First-principles data

TcO2 (P21/c), (010) surface, 9.5 Å film by revPBE → E_surf 1.34 J m⁻²
MnSb, (10-10) film, about 10 Å thick by DFT (r2SCAN) → density of states N(E) averaged over approximately E_F ± 0.2 eV 0.393 states/eV per atom, spin polarisation in the vicinity of the Fermi level -11.80 %, largest atomic spin magnetic moment 3.714 Bohr magnetons
InGaSe3 (R3m, rhombohedral), sheet, 2 layers by PBE+D4 → cleavage energy E_cl 0.43 J m⁻²
costibite (CoSbS), (100) surface, 8.9 Å film by DFT-PBEsol → work function φ 4.83 eV
In2O3 (C2/c, monoclinic) by HSE06@PBE → computed smallest direct gap 2.615 eV [expt.: In2O3 (cubic bixbyite, Ia-3): band gap = 2.7 eV (single crystal, photoemission)]
SiGe7 (P-43m, cubic) by DFT-PBE → enthalpy of formation 0.01 eV per atom
Mg2SnS3(010) surface (Immm, orthorhombic), 5.5 Å film by hybrid DFT (HSE06) → computed electronic band gap 2.76 eV
HfZr2TiSi4 (Pm, monoclinic), neutral V_Hf center, 32-atom cell by DFT-PBE → density of states N(E) averaged over approximately E_F ± 0.4 eV 0.438 states/eV per atom
ZrTiO4(100) surface (I-4m2, tetragonal), 5.8 Å film by DFT-PBEsol → E_surf 0.79 J m⁻²
Sn2S3Se(110) surface (Imm2, orthorhombic), 5.2 Å film by PW91 → ionization potential 5.50 eV
MgZnO2 (R-3m), neutral Zn vacancy, 28-atom cell by SCAN → M_tot per cell 2 Bohr magnetons, largest atomic spin magnetic moment 0.150 Bohr magnetons
GaAl3PAs3(010) surface (Cm, monoclinic), 4.0 Å film by DFT (r2SCAN) → conduction band minimum below the vacuum level 3.65 eV